Computed values

Calculations on the Mg-Gd-Pt compound MgGd2Pt9 [R3m] with PBE+U yield a largest spin moment on one atom of 6.890 μB.

Calculations on grattarolaite (Fe3PO7) [R3m] (-1.5% biaxial strain parallel to (0001)) with HSEsol (remark: not the ground state) yield a largest spin moment on one atom of 3.944 μB. Measurements on unstrained Fe3PO7 (rhombohedral, R3m) find an ordered moment of 4.14 μB (for Fe, neutron powder diffraction).

Calculations on H4MnO2Br2 [C2/m] (uniaxial [010] strain of +1%) with r²SCAN (remark: not the ground state) yield a largest spin moment on one atom of 4.544 μB, an energy relative to the unstrained cell of 0.059 meV/atom and a uniaxial stress, positive in tension of 0.221 GPa.

Calculations on In4Fe2O9 [Pbam] with r²SCAN yield a largest spin moment on one atom of 4.080 μB.